- SrNiSn₄ (space group Cmcm, orthorhombic): r2SCAN+rVV10 K0 61 GPa
- NaCdBi (space group Pnma, orthorhombic): DFT (PBEsol) K0 30 GPa
- NaIr₂O₆ (space group P3̄1m, trigonal): r2SCAN meta-GGA K0 65 GPa
- RhPd₅ (space group P4/mmm, tetragonal): r2SCAN+rVV10 K0 202 GPa
- orthorhombic SrPbO3 (space group Pnma): r2SCAN meta-GGA K0 124 GPa
- PbTiO₄ (space group I4₁md, tetragonal): r2SCAN+rVV10 K0 192 GPa
- CoCu (space group R3̄m, rhombohedral): r2SCAN meta-GGA K0 181 GPa
- La₂Rh₂Au (space group P4/mbm, tetragonal): r2SCAN meta-GGA K0 95 GPa
- LaLuSe₃ (space group Cmcm, orthorhombic): r2SCAN+rVV10 K0 70 GPa
- VPd₁₅B₈ (space group Cm, monoclinic): r2SCAN meta-GGA K0 177 GPa
- Ba₆Ru₃O₁₄ (space group P3, trigonal): r2SCAN meta-GGA K0 42 GPa
- V₃Si₂O₈ (space group Cmce, orthorhombic): r2SCAN meta-GGA K0 188 GPa
- LaCu5Si3 (space group Cmcm): r2SCAN meta-GGA K0 124 GPa
- Zr₅Pb₃ (space group P6₃/mcm, hexagonal): DFT (PBEsol) K0 107 GPa
- Y₃MoO₆ (space group R3̄, rhombohedral): r2SCAN meta-GGA K0 160 GPa
- Ta₄AlC₂ (space group Cmcm, orthorhombic): r2SCAN meta-GGA K0 240 GPa
- KTmHgS₃ (space group Cmcm, orthorhombic): r2SCAN+rVV10 K0 33 GPa
- Lu₃Co₂Ga₃ (space group Cmcm, orthorhombic): r2SCAN+rVV10 K0 91 GPa
- TmCuAgIn (space group F4̄3m, cubic): r2SCAN meta-GGA K0 95 GPa
- Hg₂₄Zn₇NbSe₃₂ (space group I4̄2m, tetragonal): r2SCAN+rVV10 K0 56 GPa
- normal spinel Mg₂TiO₄ (space group Fd3̄m, cubic), NM calculation: r2SCAN meta-GGA K0 167 GPa [experimental value: Mg2TiO4 (cubic inverse spinel, Fd-3m): bulk modulus = 152 GPa (ultrasonic measurements)]
- Pt₂Bi₅ (space group C2/c, monoclinic): r2SCAN+rVV10 K0 76 GPa
- TbNi₄B (space group P6/mmm, hexagonal): r2SCAN meta-GGA K0 175 GPa
- Ca₂Cu₂Sn₃ (space group Cmcm, orthorhombic): r2SCAN meta-GGA K0 59 GPa